First-principles data

At the PBEsol0 level, the scandium gallium aluminum arsenide Sc$_3$Ga$_2$Al$_3$As$_8$ (No. 35) shows a calculated electronic band gap of 2.00 eV.

According to DFT (r2SCAN), LiAg$_2$PCl$_6$ (No. 146) (remark: doubtful) has a conduction-band effective mass of 1.89 m₀.

At the M05 level, the strontium nickel oxide Sr$_2$NiO$_4$ (No. 227) shows a total magnetic moment per atom of 0.57 μB/atom.

At the DFT (r2SCAN) level, TiW$_3$S$_6$Se$_2$ (No. 166) shows a density of 6.969 g/cm³, an average distance from each atom to its closest neighbor of 2.441 Å, a lattice constant a of 6.778 Å, a c-axis length of 17.06 Å and an average W-site bond length (6 nearest neighbors) of 2.460 Å.

At the hybrid DFT (HSE06) level, the Zr-Ir-Ni-Sn compound ZrIrNiSn (No. 160) (+2.4% uniaxial strain along [11-20]) shows a calculated electronic band gap of 0.00 eV.

At the DFT (r2SCAN) level, Heusler PrAg₂In (remark: not the ground state; doubtful: the run may have ended in a false, metastable or unconverged electronic or spin state) shows a cell volume per atom of 22.7 Å³/atom. When it is measured, the volume is 22.13 Å³/atom (diffraction).

At the r2SCAN+D3(BJ)-ATM level, C$_{18}$H$_{12}$N$_4$ (No. 2) (at 1.5 GPa) shows a calculated electronic band gap of 1.50 eV.

At the PET-OMat-S (machine-learned potential) level, Sn3Zn4S3Se4 (R3m) (remark: doubtful: it relaxed to a cell whose proportions differ from the given one's by over 8%) shows a cell volume per atom of 27.9 Å³/atom.

At the PBEsol+SOC level, the Ta-Ni compound Ta$_5$Ni (No. 123) shows an electronic density of states near the Fermi level (within about 0.2 eV) of 1.198 states/eV per atom.

According to BEEF-vdW, the strontium manganese rhenium oxide Sr$_2$MnReO$_6$ (No. 225) (remark: doubtful) has a calculated electronic band gap of 0.00 eV.

At the hybrid DFT (HSE06) level, SiSn (F-43m) (-0.75% biaxial strain in the (111) plane) shows a cell volume per atom of 26.7 Å³/atom.

At the hybrid DFT (HSE06) level, the Co-In-Sn compound Co$_9$InSn$_2$ (No. 164) (on the lattice of Co9AuSn2) shows an electronic density of states near the Fermi level (within about 0.4 eV) of 0.318 states/eV per atom, a spin polarization near the Fermi level of -32.03 % and a highest spin magnetic moment among all atomic sites of 2.122 μB.